AK13 run on B20 iron monosilicide finished: calculated smallest valence-to-conduction band gap at the same k-point = 0.319 eV [experiment: smallest direct gap 0.07 eV (cubic FeSi (B20), single crystal, 7 K, spectroscopic ellipsometry)]
DFT-LDA run on Ag3FO4S (space group P-43m, No. 215), -2.4% biaxial strain parallel to (001) finished: calculated smallest valence-to-conduction band gap at the same k-point = 1.620 eV
r2SCAN50 run on CaGeN4SiZn (space group I-4, No. 82), +2% biaxial strain parallel to (001) finished: calculated smallest valence-to-conduction band gap at the same k-point = 6.773 eV
AM05 run on Sn5SSe3Te (space group I4mm), +2% uniaxial strain along [001], other dimensions held finished: calculated smallest valence-to-conduction band gap at the same k-point = 0.268 eV